DFT results

Sc₂Zr₂Co₂In₅ (No. 55) by r2SCAN => E_f -0.37 eV per atom
VCo₄Ga₃ (No. 139), (114) slab by r2SCAN => work function φ 4.81 eV
monoclinic CuMnO₂ by r²SCAN+U (remark: without scattering by spins) => lattice thermal conductivity along the a axis at 300 K from the Boltzmann transport equation with r2SCAN+U 10.30 W/m-K, r2SCAN+U phonon thermal conductivity in the b direction at 300 K from the Boltzmann transport equation 28.66 W/m-K, r²SCAN+U Boltzmann transport lattice thermal conductivity κ_lat along [001] at 300 K 30.50 W/m-K, largest principal value of the r2SCAN+U BTE lattice thermal conductivity tensor at 300 K 31.19 W/m-K, average lattice thermal conductivity of the isotopically pure crystal at 300 K (BTE, r2SCAN+U) 23.56 W/m-K
LaCuAsO (P4/nmm) by r2SCAN => phonon mean free path at 50% cumulative lattice thermal conductivity at 300 K (BTE, r2SCAN) 9.6 nm, r2SCAN four-phonon scattering fraction for heat-carrying modes at 300 K 20.34 %
Nd₂Sb (No. 139) by r²SCAN+rVV10 => E_f -1.04 eV per atom
ScCu2Al (Fm-3m) by r2SCAN => ρ_calc 5.66 g/cc, energy relative to competing phases -17 meV per atom, E_coh 4.29 eV per atom, DOS at E_F 0.37 per eV per atom
TlBiSe2 (R-3m) by r²SCAN+rVV10 => BTE-calculated LTC along the a axis at 300 K using r2SCAN 1.18 W/m-K, κ_L along b at 300 K (r2SCAN, phonon BTE) 1.18 W/m-K, lattice contribution to the c-axis thermal conductivity at 300 K from Boltzmann transport theory at the r2SCAN level 0.93 W/m-K, phonon mean free path at 50% cumulative lattice thermal conductivity at 300 K (BTE, r2SCAN) 9.9 nm, direction-averaged phonon thermal conductivity of the isotopically pure crystal at 300 K from the Boltzmann transport equation with r2SCAN 1.10 W/m-K, proportion of heat-carrying phonon scattering due to four-phonon interactions in an r2SCAN BTE calculation at 300 K 14.4 % [experimental value: thermal conductivity = 1.1 W/(m K) (300 K, less the electrons' part)]
Sm₃CuO (No. 63) by r2SCAN => E_f -1.31 eV per atom
Cu₂ZnSiTe₂Se₂ (No. 5), temperature: 300 by r2SCAN => phonon thermal conductivity κ_ph in the direction where it is highest, from the Boltzmann equation with r2SCAN at 300 K 4.39 W/m-K, direction-averaged phonon thermal conductivity of the isotopically pure crystal at 300 K from the Boltzmann transport equation with r2SCAN 3.93 W/m-K, proportion of heat-carrying phonon scattering due to four-phonon interactions in an r2SCAN BTE calculation at 300 K 12.3 %, phonon mean free path at 50% cumulative lattice thermal conductivity at 300 K (BTE, r2SCAN) 99.0 nm, BTE-calculated LTC along the a axis at 300 K using r2SCAN 3.30 W/m-K, κ_L along b at 300 K (r2SCAN, phonon BTE) 4.01 W/m-K
Fe₅Ni₇ (No. 12) by r2SCAN => net magnetic moment μ 1.60 μB per atom
ZrSn2 (Fddd), (111) surface by r²SCAN+rVV10 => work function φ 4.29 eV
Gd₅Te₇ (No. 12) by time-dependent r²SCAN => TDDFT principal electron energy-loss peak position 15.8 eV
HfSnSe₃ (No. 62) by HSE06 => computed energy band gap 1.33 eV
Na2CdSnS4 (I-4) by HSE06 => computed energy band gap 3.01 eV
inverse spinel NiFe₂O₄ (No. 74) by r²SCAN+U, at 300 K with vibrations => V(300 K) from r2SCAN+U including phonons 10.52 Å^3/atom
LaCr₂Si₂C (No. 123) by r2SCAN => atomic volume 15.0 Å^3/atom
Rb₃Tl₃Bi₂ (No. 63), (011) slab by r2SCAN => ionization potential 3.37 eV
Nb6GaC4 (Cmcm) by PBEsol => ρ(300 K) 49.3 μΩ cm
Ag₂InGaTe₄ (No. 82) by MPB, on r²SCAN with the gap of HSE06 => minimum pitch between two waveguides at 1550 nm 1195 nm
Ca3Au2Bi2 (Cmmm), (151) surface by PBEsol => surface energy γ 0.68 J m-2
Hf₃Al (No. 194) by r2SCAN => ρ_calc 11.52 g/cc, energy relative to competing phases 18 meV per atom, E_coh 5.91 eV per atom, DOS at E_F 0.53 per eV per atom
TbPd₂Si₂ (No. 139) by r2SCAN => ρ_calc 8.37 g/cc, energy relative to competing phases -69 meV per atom, DOS at E_F 0.42 per eV per atom
Cu₅Si₂ (No. 63) by r²SCAN+rVV10 => E_f 0.04 eV per atom
Sc₆Co₂In (No. 71), (010) slab by r2SCAN => work function φ 2.82 eV
MAB phase Mn2AlB2 (Cmmm) by r²SCAN+DMFT at 600 K with a fixed double counting (remark: with mostly assumed scattering) => electronic contribution to the thermal conductivity of the paramagnetic phase at 600 K (DMFT) 8.8 W/m-K
BiZn₂VO₆ (No. 2) by BSE on r²SCAN => O K-edge linear dichroism 3.38 Mb, BSE core-exciton binding energy of the first O K-edge peak 2.2 eV
Sc₄S₃ (No. 65) by r²SCAN, for the best-conducting or the mean polarisation (remark: above a zero of ε1 at 3.26 eV that is too damped to count) => first plasmon energy E_p (best-conducting or mean polarisation) 13.07 eV
CuMg₂GaSe₄ (No. 82) by r2SCAN => B_0 58 GPa
BeSnSb2 (I-42d) by r²SCAN+rVV10 => BTE-calculated LTC along the a axis at 300 K using r2SCAN 20.97 W/m-K, κ_L along b at 300 K (r2SCAN, phonon BTE) 20.97 W/m-K, lattice contribution to the c-axis thermal conductivity at 300 K from Boltzmann transport theory at the r2SCAN level 18.27 W/m-K, phonon mean free path at 50% cumulative lattice thermal conductivity at 300 K (BTE, r2SCAN) 650.9 nm, direction-averaged phonon thermal conductivity of the isotopically pure crystal at 300 K from the Boltzmann transport equation with r2SCAN 20.63 W/m-K, proportion of heat-carrying phonon scattering due to four-phonon interactions in an r2SCAN BTE calculation at 300 K 7.8 %
CdZn₄Se₅ (No. 82) by HSEsol => computed energy band gap 2.12 eV [experimental value: Cd0.2Zn0.8Se (alloy, zincblende, F-43m): band gap = 2.37 eV (film, 300 K, spectroscopic ellipsometry)]
Si₃As₄ (No. 215) by r²SCAN, static, by perturbation theory => maximum co-polarised NLO coefficient d in the static limit 213.48 pm/V, powder-averaged static SHG coefficient 156.25 pm/V
La3Au3Bi4 (I-43d) by r²SCAN+rVV10 with the gap of HSE06, with independent particles => max. principal optical refractive index extrapolated to zero photon energy 5.08, effective single-oscillator energy 2.0 eV